First-principles data

Ga3Ir (P42/mnm), compare: mixture / PBEsol / volume in PBEsol: 17.39 Å³ per atom / formation energy in PBEsol: -0.348 eV per atom; vs measured: formation enthalpy -165 kJ/mol, or -0.427 eV/atom (298 K, direct synthesis calorimetry)
Ni2N (P4/mmm) / r2SCAN / formation energy: 0.09 eV/atom
MgF2 (Pa-3) / HSE06 / computed least direct gap: 9.39 eV; vs measured: MgF2 (P42/mnm): band gap 12.0 eV
Fe5Ge2 (R-3m) / r2SCAN / largest atomic moment: 2.73 μB / magnetisation: 1.69 T / size of the spin polarisation at Fermi level: 30 % / lead of parallel spins over the best other order: 53 meV per magnetic atom
LiAlGeS4 (I-4) / r2SCAN+rVV10 / bulk modulus: 37 GPa
Ru7Ta (P-6m2) / r2SCAN / net magnetic moment: 0.00 μB/atom
K6SrBr8 (Fm-3m) / r2SCAN / density: 2.76 g/cm³ / energy above competing phases: 5 meV/atom / cohesive energy: 3.24 eV/atom
MgAlH5 (C2221), (101) surface / r2SCAN / surface energy: 0.54 J/m2